ordered Ge0.5Sn0.5S1.5Se0.5 in #156 | r2SCAN+D3(BJ) | density: 4.600 g/cm³ | mean distance to the nearest neighbour: 2.521 Å | lattice constant a: 3.580 Å | lattice constant c: 11.92 Å | mean distance from the Ge site to its 6 nearest neighbours: 2.460 Å
WGeSi in #107, (100)-plane biaxial strain: +2.25%, cell clamped out of plane | LAK | density of states within about 0.2 eV of the Fermi level: 0.118 states/eV per atom
AlInO3 in #161 | DFT (LDA) | electron effective mass: 0.29 m_e
ordered PbS0.2Se0.8 in #71, +2.4% axial strain in the [001] direction | DFT-PBE | volume: 29.7 Å³/atom
CuFe2F6 in #136 | PBE+U | largest spin moment on one atom: 3.810 μB
LaAlTe3 in #156 | PBE+D3(BJ) | formation energy: -0.83 eV/atom
InBSb2 in R3m | MACE-MPA-0 (machine-learned potential) (remark: without LO-TO splitting) | highest zone-center phonon: 459 cm-1
HfVN2 in #187 | PET-OMat-S (machine-learned potential) | elastic constant C44: 83.53 GPa | Poisson's ratio (Hill average): 0.302 | longitudinal speed of sound in a polycrystal: 6.423 km/s | transverse speed of sound in a polycrystal: 3.420 km/s | elastic Debye temperature: 526.0 K
gallium nitride in #194 | DFT (r2SCAN) | theoretical smallest direct gap: 2.151 eV [experimental value: GaN (2H, P63mc): band gap = 3.39 eV (direct)]
SnSi9 in I-4m2 | DFT-PBE | volume: 21.8 Å³/atom
IrPt2Te6 in #12 | PET-OMAD-S (machine-learned potential) | bulk modulus: 65 GPa
SiO2 in P6322, +2.4% biaxial strain in the (0001) plane, other dimensions held | Tersoff (force field) (remark: without LO-TO splitting) | highest zone-center phonon: 1194 cm-1 [experimental value: unstrained SiO2 (P42/mnm): highest zone-centre phonon = 966.2 cm⁻¹ (Raman)]
TiWRu2 in P4/mmm | MACE-MPA-0 (machine-learned potential) | elastic constant C44: 122.9 GPa | Poisson's ratio (Hill average): 0.309 | longitudinal speed of sound in a polycrystal: 5.973 km/s | transverse speed of sound in a polycrystal: 3.141 km/s | elastic Debye temperature: 428.6 K
Ti5Nb in #47 | DFT-PBE | formation energy: 0.08 eV/atom
Ag5CuSn2 in Pmm2 | DFT (r2SCAN) | density of states within about 0.2 eV of the Fermi level: 0.260 states/eV per atom
Sr3Ca3V5O15 in P1 | PBE+U | volume: 13.4 Å³/atom
cadmium fluoride in #136, -1.2% equibiaxial strain in (001) | DFT-PBEsol | lattice constant a: 5.059 Å | lattice constant c: 3.559 Å | density: 5.484 g/cm³ | mean distance to the nearest neighbour: 2.204 Å | shortest distance from Cd to its first shell of neighbours: 2.204 Å | longest distance from Cd to its first shell of neighbours: 2.248 Å [experimental value: unstrained CdF2 (Fm-3m): density = 6.33 g/cm³ (298 K)]
ScNb3 in #10 | DFT-PBE | volume: 19.1 Å³/atom
indium in #12 | DFT-PBE | density of states within about 0.4 eV of the Fermi level: 0.483 states/eV per atom | energy relative to the R-3m structure: 1.64 meV/atom
ordered Mg0.25Zn0.75O in #8 | rigid-ion Morse (force field) | volume: 11.7 Å³/atom
ordered Zr0.5Hf0.5N in #59, -1.5% axial strain in the [010] direction | PET-OMat-S (machine-learned potential) | volume: 11.8 Å³/atom
molybdenum diselenide, isolated sheet | SCAN | ionization potential: 5.56 eV
ZrPtS4 in #10, -3% equibiaxial strain in (100) | PBE+D3(BJ) (remark: doubtful) | electron effective mass: 0.65 m_e
ordered Sn0.5Ge0.5Se0.75Te0.25 in #6, +1.12% [010]/[001] shear strain | rev-vdW-DF2 | energy relative to the unstrained cell: 0.150 meV/atom | shear stress: 0.160 GPa
HgSnSTe in #123 | DFT (LDA) | density of states within about 0.2 eV of the Fermi level: 0.246 states/eV per atom | mean Fermi velocity: 8.029 10⁵ m/s
TaMo3S5Se3 in P3m1, +2% biaxial strain in the (0001) plane | r2SCAN+D3(BJ) (remark: doubtful) | magnetic moment: 0.06 μB/atom
CuPt-ordered In0.5Ga0.5As in #160, +1% equibiaxial strain in (0001) | DFT (r2SCAN) | volume: 26.0 Å³/atom
Ta5Nb3C8 in R3m, +1.5% uniaxial strain along [0001] | DFT-PBE | volume: 11.3 Å³/atom
cesium cadmium fluoride in #161, keeping the CsPbF3 lattice | DFT-PBEsol (remark: doubtful) | mean distance to the nearest neighbour: 2.578 Å
copper | DFT (LDA) | bulk modulus: 194 GPa [experimental value: bulk modulus = 140 GPa (fcc)]
HgBi2 in #191 | PBE+SOC | theoretical band gap: 0.00 eV
Si3Ge2Sn in #44, +1.2% equibiaxial strain in (001) | DFT (r2SCAN) | energy relative to the unstrained cell: 2.768 meV/atom | mean in-plane stress, positive in tension: 1.650 GPa